Crystal  Symmetry  System  Functional  Remark  Result  lab value
MoMgN2  P63/mmc, No. 194  -  PET-OMat-S (machine-learned potential)  -  directionally averaged lattice thermal conductivity κ_L at 300 K 50.30 W/m·K; κ_L (⊥ c, 300 K) 62.88 W/m·K; lattice thermal conductivity parallel to c (300 K) 25.13 W/m·K; average κ_L at 300 K (isotopically pure) 60.87 W/m·K  -
zinc telluride  -  -  PET-OMAD-S+D3(BJ) (machine-learned potential)  -  directionally averaged lattice thermal conductivity κ_L at 300 K 20.75 W/m·K; average κ_L at 300 K (isotopically pure) 21.87 W/m·K  thermal conductivity 0.18 W/(cm K) (300 K, lattice part)
wurtzite CdSe  P63mc  -1% biaxial strain in the (0001) plane  PET-OMat-S (machine-learned potential)  -  directionally averaged lattice thermal conductivity κ_L at 300 K 8.250 W/m·K; κ_L (⊥ c, 300 K) 7.546 W/m·K; lattice thermal conductivity parallel to c (300 K) 9.657 W/m·K; average κ_L at 300 K (isotopically pure) 8.441 W/m·K  CdSe (hexagonal, P63mc): thermal conductivity 6.9 W/(m K) (single crystal, along c, undoped); unstrained CdSe (P63mc): thermal conductivity 6.3 W/(m K) (300 K); unstrained CdSe (hexagonal, point group 6mm, P63mc): thermal conductivity 6.2 W/(m K) (single crystal, in the basal plane, 293 K)
ZnSr2N2  I4/mmm, No. 139  -  PET-OMat-S (machine-learned potential)  -  directionally averaged lattice thermal conductivity κ_L at 300 K 4.679 W/m·K; κ_L (⊥ c, 300 K) 4.129 W/m·K; lattice thermal conductivity parallel to c (300 K) 5.781 W/m·K; average κ_L at 300 K (isotopically pure) 4.764 W/m·K  -
lithium cyanamide  I4/mmm, No. 139  +1.8% shear strain between [100] and [001]  PBEsol  doubtful  directionally averaged lattice thermal conductivity κ_L at 300 K 15.61 W/m·K; lattice thermal conductivity parallel to c (300 K) 13.27 W/m·K; average κ_L at 300 K (isotopically pure) 15.89 W/m·K  -
YNiSb  F-43m  at 1 GPa  PET-MAD-S 1.6 (machine-learned potential)  -  directionally averaged lattice thermal conductivity κ_L at 300 K 7.453 W/m·K; average κ_L at 300 K (isotopically pure) 7.627 W/m·K  YNiSb (F-43m) at ambient pressure: thermal conductivity 2.3 W/(m K) (300 K, lattice part)
delafossite copper gallium oxide  R-3m, No. 166  at 10 GPa  PBEsol  doubtful  directionally averaged lattice thermal conductivity κ_L at 300 K 37.43 W/m·K; lattice thermal conductivity parallel to c (300 K) 48.53 W/m·K; average κ_L at 300 K (isotopically pure) 38.16 W/m·K  -
BeTe  F-43m  at 2 GPa  PBEsol  -  directionally averaged lattice thermal conductivity κ_L at 300 K 95.27 W/m·K; average κ_L at 300 K (isotopically pure) 187.3 W/m·K  -
ordered AlAs0.5P0.5  P-4m2, No. 115  -  PBEsol  -  directionally averaged lattice thermal conductivity κ_L at 300 K 50.25 W/m·K; κ_L (⊥ c, 300 K) 53.51 W/m·K; average κ_L at 300 K (isotopically pure) 50.25 W/m·K  -
Na2Te  Fm-3m  -1.6% biaxial strain in the (001) plane  PET-OMat-S (machine-learned potential)  -  directionally averaged lattice thermal conductivity κ_L at 300 K 3.293 W/m·K; κ_L (⊥ c, 300 K) 3.236 W/m·K; lattice thermal conductivity parallel to c (300 K) 3.409 W/m·K; average κ_L at 300 K (isotopically pure) 3.322 W/m·K  -
rhombohedral potassium niobate  R3m, No. 160  -2.25% biaxial strain in the (0001) plane  PET-MAD-S 1.6+D3(BJ) (machine-learned potential)  -  directionally averaged lattice thermal conductivity κ_L at 300 K 9.602 W/m·K; κ_L (⊥ c, 300 K) 9.753 W/m·K; lattice thermal conductivity parallel to c (300 K) 9.301 W/m·K; average κ_L at 300 K (isotopically pure) 9.661 W/m·K  unstrained KNbO3 (orthorhombic, Amm2): thermal conductivity 4 W/(m K)
ordered AlAs0.5Sb0.5  P-4m2, No. 115  at 4 GPa  PET-OMat-S (machine-learned potential)  -  directionally averaged lattice thermal conductivity κ_L at 300 K 35.41 W/m·K; κ_L (⊥ c, 300 K) 37.34 W/m·K; lattice thermal conductivity parallel to c (300 K) 31.55 W/m·K; average κ_L at 300 K (isotopically pure) 35.97 W/m·K  -